Simulation summary

Crystal	Symmetry	System	Functional	Remark	Calculated minimum vertical band gap [eV]	lab value
Ge2PBr	-	sheet, -1% biaxial strain in its plane	DFT-r2SCAN	-	1.422	-
SnO2	-	sheet	HSEsol	-	4.870	-
diamond cubic Si	-	-	SCC-DFTB (tight binding)	-	1.268	smallest direct gap = 3.4 eV (diamond, approximate)
HfGe2SiO8	P3	+2.4% biaxial strain in the (0001) plane, other dimensions held	HSE06@PBE	-	5.216	-
kieserite-type MgH2SeO5	C2/c	-	HSE06@PBE	-	5.431	-
ZnCd3Se2Te2	P3m1	-	PBE+D3	doubtful: the gap is so narrow that the bands may be crossed or inverted	0.043	-
ordered Zr0.5Ti0.5O2	P2_1/m	at 3 GPa	DFT-PBEsol	doubtful: the cell's symmetry or starting geometry may have kept it from a lower structure	3.132	Zr0.5Ti0.5O2 (alloy, Pbcn) at ambient pressure: band gap = 3.65 eV (diffuse reflectance at room temperature)
La2Y2Sc2O9	P3m1	-	DFT-r2SCAN	-	3.434	-